{"compound": "ordered Mg0.5Hg0.5S", "space_group": "P-4m2, #115", "method": "DFT (LDA)", "m_e* [m₀]": 0.14}
{"compound": "Nb2Si2CN", "space_group": "P4mm", "method": "DFT-PBEsol", "DOS near E_F (about ±0.2 eV) [states/eV per atom]": 0.328, "polycrystalline shear modulus in the Voigt-Reuss-Hill approximation [GPa]": 134.8, "VRH-averaged elastic modulus E [GPa]": 340.6, "elastic stiffness constant C11 [GPa]": 410.6, "elastic stiffness constant C12 [GPa]": 171.9, "elastic stiffness constant C13 [GPa]": 165.7}
{"compound": "cubic Li2S", "method": "PET-MAD-S 1.6 (machine-learned potential)", "volume [A^3/atom]": 15, "expt.": "volume = 15.62 Å³/atom (diffraction)"}
{"compound": "δ1-MoN", "method": "DFT-PBE", "DOS near E_F (about ±0.2 eV) [states/eV per atom]": 0.560, "mean Fermi speed [10⁵ m/s]": 6.095}
{"compound": "K2PdBr4", "space_group": "P4/mmm, #123", "method": "PET-OMAD-S (machine-learned potential)", "polycrystalline shear modulus in the Voigt-Reuss-Hill approximation [GPa]": 6.90, "VRH-averaged elastic modulus E [GPa]": 17.30, "elastic stiffness constant C11 [GPa]": 26.10, "elastic stiffness constant C12 [GPa]": 4.39, "elastic stiffness constant C13 [GPa]": 6.16, "elastic stiffness constant C33 [GPa]": 20.03}
{"compound": "hcp Mg", "space_group": "P6_3/mmc, #194", "method": "r²SCAN+D3(BJ)", "volume [A^3/atom]": 22, "expt.": "volume = 23.79 Å³/atom (diffraction)"}
{"compound": "NaLi3H4", "space_group": "Pm-3m", "method": "DFT-PBE", "formation energy per atom [eV per atom]": -0.3}
{"compound": "WRu2Ag", "space_group": "Fm-3m, #225", "method": "DFT-PBEsol", "density ρ [g cm⁻³]": 13.98, "mean NN distance [angstrom]": 2.670, "cell parameter a [angstrom]": 6.167, "mean bond length between the Ag site and its 8 nearest neighbours [angstrom]": 2.670}
{"compound": "ScGaAl2N4", "space_group": "P-42m, #111", "system": "biaxial ε_∥ = +3.6%, (001) plane", "method": "DFT-PBEsol", "polycrystalline shear modulus in the Voigt-Reuss-Hill approximation [GPa]": 71.62, "VRH-averaged elastic modulus E [GPa]": 187.5, "elastic stiffness constant C11 [GPa]": 257.4, "elastic stiffness constant C12 [GPa]": 109.0, "elastic stiffness constant C13 [GPa]": 144.1}
{"compound": "stannite Cu2ZnGeS4", "method": "PET-OMAD-S (machine-learned potential)", "elastic stiffness constant C44 [GPa]": 46.99, "Hill-averaged Poisson ratio": 0.324, "longitudinal acoustic velocity (polycrystalline average) [km s⁻¹]": 5.298, "shear sound speed (polycrystalline) [km s⁻¹]": 2.703, "Debye temperature Θ_D from the average sound velocity [K]": 343.0, "expt.": "Debye temperature = 340 K (polycrystal, from elastic constants, from ultrasonic pulse-echo speeds of sound)"}
{"compound": "OsAl2", "space_group": "I4/mmm, #139", "system": "biaxial ε_∥ = -0.5%, (110) plane", "method": "HSE06@PBE", "calculated band gap [eV]": 0.9}
{"compound": "rhombohedral NaN3", "system": "+3% uniaxial strain parallel to [11-20]", "method": "DFT-PBEsol", "minimum optical phonon frequency ω_min at the Γ point (imaginary modes negative) [cm^-1]": 122.1}
{"compound": "NaAu2Sb", "space_group": "Fm-3m, #225", "method": "DFT-PBEsol", "DOS near E_F (about ±0.2 eV) [states/eV per atom]": 0.320, "mean Fermi speed [10⁵ m/s]": 7.730, "elastic stiffness constant C11 [GPa]": 78.74, "elastic stiffness constant C12 [GPa]": 78.82, "elastic stiffness constant C44 [GPa]": 38.39}
{"compound": "TiS2", "space_group": "I4_1/amd, #141", "method": "DFT-PBEsol", "elastic stiffness constant C44 [GPa]": 36.45, "Hill-averaged Poisson ratio": 0.191, "longitudinal acoustic velocity (polycrystalline average) [km s⁻¹]": 6.003, "shear sound speed (polycrystalline) [km s⁻¹]": 3.709, "Debye temperature Θ_D from the average sound velocity [K]": 458.1, "expt.": "TiS2 (P-3m1): Debye temperature = 234 K (calorimetric, from T^3 term below 7 K, low-temperature heat capacity)"}
{"compound": "scheelite-type NaO4Re", "method": "DFT-PBEsol", "remark": "without LO-TO splitting", "highest Γ-point phonon frequency [cm^-1]": 975}
{"compound": "GaAl2N3", "space_group": "I4/mmm, #139", "system": "biaxial ε_∥ = -1.5%, (100) plane", "method": "DFT-PBEsol", "calculated band gap [eV]": 2.7, "expt.": "GaAl2N3 (alloy, P63mc): band gap = 4.87 eV (film, optical transmittance and reflectance)"}
{"compound": "ordered Sn0.25Si0.75", "space_group": "P-4m2, #115", "system": "uniaxial [100] strain of -2.4%, laterally clamped", "method": "PW91", "strain energy E_s [meV/atom]": 6.317, "σ (uniaxial, tension positive) [GPa]": -3.592}
{"compound": "TaNb2", "space_group": "Fd-3m, #227", "method": "PET-MAD-S 1.6 (machine-learned potential)", "remark": "without LO-TO splitting", "highest Γ-point phonon frequency [cm^-1]": 353}
{"compound": "NaAuTe", "space_group": "P6_3/mmc, #194", "method": "DFT-PBEsol", "elastic stiffness constant C44 [GPa]": 6.39, "Hill-averaged Poisson ratio": 0.333, "longitudinal acoustic velocity (polycrystalline average) [km s⁻¹]": 2.713, "shear sound speed (polycrystalline) [km s⁻¹]": 1.357, "Debye temperature Θ_D from the average sound velocity [K]": 152.9}
{"compound": "TaCo2Al", "space_group": "P4/mmm", "method": "DFT-PBE", "DOS near E_F (about ±0.2 eV) [states/eV per atom]": 0.689, "mean Fermi speed [10⁵ m/s]": 3.831}
{"compound": "ordered Ga0.5Al0.5As", "space_group": "P-4m2, #115", "method": "DFT-PBEsol", "bulk elastic modulus [GPa]": 71}
{"compound": "cubic GaAs", "system": "biaxial ε_∥ = -4.5%, (111) plane", "method": "PET-OMat-S (machine-learned potential)", "strain energy E_s [meV/atom]": 45.92, "average in-plane stress (σ_xx + σ_yy)/2 (tensile > 0) [GPa]": -7.416}
{"compound": "Ca2PI", "space_group": "R-3m, #166", "method": "DFT-PBEsol", "cell parameter a [angstrom]": 4.248, "unit-cell edge length c [angstrom]": 21.99, "density ρ [g cm⁻³]": 3.451, "mean NN distance [angstrom]": 2.953, "P–neighbour distance averaged over the 6 closest atoms [angstrom]": 2.825, "expt.": "a = 4.31 Å"}
{"compound": "LiLuO2", "space_group": "I4_1/amd, #141", "method": "PET-OMAD-S (machine-learned potential)", "remark": "doubtful: it relaxed to a cell whose proportions differ from the given one's by over 8%", "volume [A^3/atom]": 11}